Calculations on VSeS (P-3m1) (4 + 4 superlattice) with r2SCAN+D3(BJ) (remark: doubtful) yield a cell volume per atom of 19 Å^3/atom.
With DFT-PBEsol, we obtain for AuCsSe₂ (P4/mbm, No. 127) a hole effective mass (harmonic mean over directions) of 0.947 m₀.
With TASK, we obtain for chalcopyrite copper aluminium diselenide an electron effective mass of 0.19 m₀.
With MS2, we obtain for Sc₂AsS (R3̄m, No. 166) a density of electronic states g(E) within roughly 0.4 eV on either side of the Fermi level of 0.368 states/eV per atom.
With PET-OMat-S (machine-learned potential), we obtain for Rh₂TiSi (I4/mmm, No. 139) an E_form of -0.9 eV per atom.
Calculations on TiFe2Ga (P4/mmm) with DFT (LDA) (remark: doubtful: it includes the strain energy of another functional's geometry) yield an E_form of -0.3 eV per atom.
Calculations on hexagonal close-packed aluminum with DFT-r2SCAN yield a density of electronic states g(E) within roughly 0.4 eV on either side of the Fermi level of 0.389 states/eV per atom, an isotropic shear modulus μ (Hill approximation) of 30.17 GPa, a Hill-averaged Young's modulus of 81.31 GPa, an elastic constant C11 of 143.1 GPa, an elastic constant C12 of 67.18 GPa and an elastic constant C13 of 59.62 GPa. In the lab, Al (Fm-3m) shows a shear modulus of 26.1 GPa and a Young's modulus of 71 GPa (350 K).
Calculations on Bi₄Zn₄SrBa (Pmmn, No. 59) (2/2 superlattice) with DFT-PBEsol yield a cell volume per atom of 27 Å^3/atom.
Calculations on CuCo2Sn (P4/mmm) with DFT-r2SCAN (remark: doubtful: it relaxed to a cell whose proportions differ from the given one's by over 8%) yield a bulk modulus B of 141 GPa.
With DFT-r2SCAN, we obtain for Zn4Ga2MgAl (C2/m) (2 + 2 superlattice) (remark: doubtful: the k-mesh, or the interpolation on it, may be too coarse) an average distance from Mg to its 12 nearest neighbors of 2.860 Å.
With MACE-MPA-0 (machine-learned potential), we obtain for RuCo₂Cr (I4̄m2, No. 119) a cell volume per atom of 12 Å^3/atom.
With DFT-HSE06, we obtain for Zr₂Hf₂C₂SeS (P3m1, No. 156) (2/2 superlattice) a computed energy band gap of 0.0 eV.
Calculations on InGaP2 (P3m1) (1 + 1 superlattice) with OFR2 yield a cell volume per atom of 23 Å^3/atom.
With DFT-PBEsol, we obtain for Cu₂NaKTe₂ (P3̄m1, No. 164) a bulk modulus B of 35 GPa.
Calculations on Po₃P₂ (R3̄m, No. 166) with rev-vdW-DF2 yield a cell volume per atom of 28 Å^3/atom.
With DFT (LDA), we obtain for YPt₂B₂C (yttrium platinum borocarbide) (I4/mmm, No. 139) (remark: doubtful: it includes the strain energy of another functional's geometry) an E_form of -0.6 eV per atom.
With DFT-PBEsol, we obtain for LiCaCl3 (R3c) an electron effective mass of 0.44 m₀.
With DFT (LDA), we obtain for Heusler AlCo₂Ta (remark: doubtful) an isotropic shear modulus μ (Hill approximation) of 54.52 GPa, a Hill-averaged Young's modulus of 151.6 GPa, an elastic constant C11 of 254.7 GPa, an elastic constant C12 of 217.6 GPa, an elastic constant C44 of 107.8 GPa and a VRH Poisson's ratio of 0.390.
With DFT-PBEsol, we obtain for CaSrRb₂P₂ (P4̄m2, No. 115) a bulk modulus B of 23 GPa.
Calculations on 1T-VTe2 (P-3m1) with r2SCAN+D3(BJ) yield an E_form of -0.4 eV per atom.
Calculations on Fe2Ga (P-3m1) with DFT-PBEsol yield a cell volume per atom of 12 Å^3/atom.
Calculations on Al₂SbAs (P6̄m2, No. 187) (1/1 superlattice) with OFR2 yield a cell volume per atom of 21 Å^3/atom.
With DFT-HSE06, we obtain for GaZnTi (P6₃/mmc, No. 194) an elastic constant C33 of 222.7 GPa, an elastic constant C44 of 90.30 GPa, a VRH Poisson's ratio of 0.217, a polycrystalline longitudinal elastic wave velocity vl of 5.926 km s⁻¹, a polycrystalline transverse sound velocity of 3.564 km s⁻¹ and a Debye temperature from elastic constants of 473.9 K.
Calculations on CaPd2GeSi (I4mm) with DFT-HSE06 yield a computed energy band gap of 0.0 eV.
With SevenNet-l3i5 (machine-learned potential), we obtain for TiHfSe₃ (P2₁/m, No. 11) a cell volume per atom of 22 Å^3/atom.
With DFT-PBEsol, we obtain for TaZn₂N₃ (Cmc2₁, No. 36) a cell volume per atom of 12 Å^3/atom.
With DFT-r2SCAN, we obtain for Cs2HfF4Br2 (C2/m) an average distance from Cs to its 4 nearest neighbors of 3.052 Å.
With CHGNet 0.3.0 (machine-learned potential), we obtain for tiemannite (mercuric selenide) an isotropic shear modulus μ (Hill approximation) of 2.14 GPa, a Hill-averaged Young's modulus of 6.31 GPa, an elastic constant C11 of 45.96 GPa, an elastic constant C12 of 44.32 GPa, an elastic constant C44 of 3.96 GPa and a VRH Poisson's ratio of 0.476. Measurements on it find a shear modulus of 14.8 GPa (isotropic average of measured elastic constants), a C11 of 69 GPa (0 K, 10 MHz ultrasonic pulse-echo), a C12 of 43.07 GPa (300 K, 10 MHz ultrasonic pulse-echo), a C44 of 22.7 GPa (ultrasonic wave velocities) and a Poisson's ratio of 0.361 (isotropic average of measured elastic constants).
Calculations on LiTaFeSn (F-43m) with MACE-MPA-0 (machine-learned potential) yield an isotropic shear modulus μ (Hill approximation) of 90.79 GPa, a Hill-averaged Young's modulus of 234.4 GPa, an elastic constant C11 of 305.6 GPa, an elastic constant C12 of 127.3 GPa, an elastic constant C44 of 91.90 GPa and a maximum zone-centre vibrational frequency of the computational cell of 451.1 cm^-1.
Calculations on AlSbGa2Se4Te2 (R3m) (1 + 1 superlattice) with r2SCAN+D3(BJ) (remark: doubtful: the gap is so narrow that the bands may be inverted) yield an electron effective mass of 0.13 m₀.
With MVS, we obtain for AgAl (P3̄m1, No. 164) (4/4 superlattice) a density of electronic states g(E) within roughly 0.4 eV on either side of the Fermi level of 0.268 states/eV per atom.
Calculations on WC-type TaC (P-6m2) with MACE-MPA-0 (machine-learned potential) yield an E_form of -0.3 eV per atom. When TaC (Fm-3m) is measured, the formation enthalpy is -143.6 kJ/mol, or -0.7442 eV/atom (298 K).